Simulation summary

[PET-MAD-S 1.6 (machine-learned potential)] PbSi₇C₂ (Cm, no. 8): volume = 17.4 Å³ per atom
[GGA-PBEsol] CsAcTe₂ (R3̄m, no. 166): volume = 44.4 Å³ per atom
[PET-MAD-S 1.6 (machine-learned potential)] ScRu₂Bi (Fm3̄m, no. 225): volume = 17.0 Å³ per atom
[HSE] Ti₂Pt₆CuAg₃ (Cm, no. 8): volume = 15.3 Å³ per atom
[GGA-PBEsol] CuMnBiSe3 (P21/m) (remark: not the ground state): volume = 21.2 Å³ per atom
[GGA-PBEsol] ordered Sr₀.₅Ca₀.₅Sn₃ (R3̄m, no. 166): volume = 27.1 Å³ per atom
[LAK] CaPdO₃ (P6₃22, no. 182): volume = 13.8 Å³ per atom
[GGA-PBEsol] Rb₂Cs₂Au₈AsP₃ (C222, no. 21): volume = 32.0 Å³ per atom
[GGA-PBEsol] SnPbSeTe (I4̄m2, no. 119): volume = 29.8 Å³ per atom
[GGA-PBEsol] CaAuAlGe (R3m, no. 160): volume = 21.1 Å³ per atom
[GGA-PBEsol] InGa₄ScN₆ (Pmm2, no. 25): volume = 12.4 Å³ per atom
[GGA-PBEsol] ordered RbCl₀.₈I₀.₂ (C2/m, no. 12): volume = 37.5 Å³ per atom
[r²SCAN+SOC] YZrZn2 (P4/mmm): volume = 20.3 Å³ per atom
[r²SCAN] Ti3VZnAlC2 (Cm): volume = 13.2 Å³ per atom
[SG4] Fr₄K₂I₃Cl₃ (P3̄m1, no. 164): volume = 46.7 Å³ per atom
[GGA-PBEsol] ordered Ga₀.₈Al₀.₂P (R3m, no. 160): volume = 20.2 Å³ per atom
[HSE] NaAlSe2 (I-42d): volume = 26.4 Å³ per atom [observed: NaAlSe2 (C2/c): volume = 24.88 Å³/atom (diffraction)]
[EAM (force field)] Ta₂WMo₈ (C2/m, no. 12): volume = 16.0 Å³ per atom
[GGA-PBEsol] Hg3Zn2SeTe4 (Imm2): volume = 30.5 Å³ per atom
[PET-OMat-S (machine-learned potential)] Y₃NiLi₂Al₃ (P6̄2m, no. 189): volume = 20.2 Å³ per atom
[rev-vdW-DF2] Y2SiI2 (R-3m): volume = 31.8 Å³ per atom
[HSE] CoAsS (P2₁3, no. 198): volume = 14.1 Å³ per atom [observed: CoAsS (Pca21): volume = 14.51 Å³/atom (diffraction)]
[r²SCAN] Mg₃Pd₄Al₂ (P3̄m1, no. 164): volume = 15.4 Å³ per atom
[SG4] Zr₃Si₂ (P4/mbm, no. 127): volume = 18.2 Å³ per atom